Simulation summary

When Si3Ge5 (space group Cm) (+0.5% biaxial strain in the (001) plane) is calculated with r2SCAN, the lattice parameter along the a axis is 14.72 Å, the cell length b is 3.950 Å, the c-axis length is 6.793 Å, the density is 4.255 g cm⁻³, the nearest-neighbor distance averaged over all atoms is 2.404 Å and the smallest first-neighbour distance of silicon is 2.390 Å.

We ran PBEsol+SOC on an atomically thin sheet of SnSSe and found that its EA is 5.31 eV.

We ran WC on Zn$_{3}$HgSeSTe$_{2}$ (space group No. 156) (remark: doubtful: it includes the strain energy of another functional's geometry) and found that its E$_{form}$ is -0.38 eV per atom.

When dicobalt silicide (space group No. 194) (at 3 GPa) is calculated with PBE, the volume is 10.5 Å3/atom. In the lab, Co2Si (Pnma) at ambient pressure shows a volume of 10.89 Å³/atom (diffraction).

When Mg$_{3}$SeTe$_{2}$ (space group No. 44) is calculated with PBEsol (remark: without LO-TO splitting), the ω$_{max}$(Γ) is 281 1/cm.

We ran PBE on NiAuIn$_{2}$ (space group No. 10) and found that its volume is 20.5 Å3/atom.

When Ta$_{5}$NbC$_{6}$ (space group No. 12) is calculated with r2SCAN, the volume is 11.2 Å3/atom.

When ordered In$_{0.75}$Ga$_{0.25}$P (space group No. 8) is calculated with HSE06, the calculated energy gap is 1.59 eV. Experiment gives In0.75Ga0.25P (P63mc) a band gap of 1.6 eV (nanostructure, 10 K, photoluminescence assigned to band-to-band emission).

When WGeSi (space group No. 63) (-1% biaxial strain in the (010) plane) is calculated with LAK (remark: doubtful), the near-Fermi-level density of states (DOS, window half-width ≈ 0.2 eV) is 0.090 states/eV per atom.

We ran PBEsol on InVSe$_{4}$ (space group No. 14) (-1% uniaxial strain along [010]) and found that its distance from Se to its farthest first-shell neighbor is 2.892 Å and its mean ε$_{trans}$ is 0.250 %.

When ordered CdSe$_{0.5}$Te$_{0.5}$ (space group No. 164) is calculated with r2SCAN, the volume is 25.5 Å3/atom.

When Cd$_{3}$SeTe$_{2}$ (space group No. 44) (on the lattice of Hg3SeTe2) is calculated with PET-OMat-S (machine-learned potential), the bulk modulus K is 33 GPa.